DFT results

At the LDA level, Al2SeS (P-6m2, No. 187) shows an average volume per atom of 22.6 Å³/atom. According to PBE, Mo2Nb3TiC3 (P3m1, No. 156) has an average volume per atom of 13.4 Å³/atom. According to rev-vdW-DF2, AlInN2 (Pmma) has an average volume per atom of 17.0 Å³/atom. At the PET-OMAD-S (machine-learned potential) level, Pb3ZnSnS5 (I4mm) shows an average volume per atom of 23.9 Å³/atom. At the MACE-MPA-0 (machine-learned potential) level, CuO (P63mc, No. 186) (at 2.5 GPa) shows an average volume per atom of 11.3 Å³/atom. In the lab, CuO (C2/c) at ambient pressure shows a volume of 10.13 Å³/atom (diffraction). According to PBE, CdSiN2 (P3m1, No. 156) has an average volume per atom of 12.5 Å³/atom. According to PET-MAD-S 1.6 (machine-learned potential), TiZrBa2O6 (P4/mmm, No. 123) has an average volume per atom of 13.8 Å³/atom. At the r²SCAN level, InScN2 (P4/mmm, No. 123) (-1% uniaxial strain along [001]) shows an average volume per atom of 12.1 Å³/atom. At the revTPSS level, LiSb2 (Pa-3, No. 205) shows an average volume per atom of 23.2 Å³/atom. According to SCAN, SnSiO4 (Cmmm) (-2% biaxial strain in the (001) plane) has an average volume per atom of 9.6 Å³/atom. At the MACE-MPA-0 (machine-learned potential) level, GaInTe2 (I222, No. 23) shows an average volume per atom of 31.3 Å³/atom. According to CHGNet 0.3.0 (machine-learned potential), AlNb3C2 (P63/mmc, No. 194) (-1% biaxial strain in the (0001) plane) has an average volume per atom of 13.6 Å³/atom.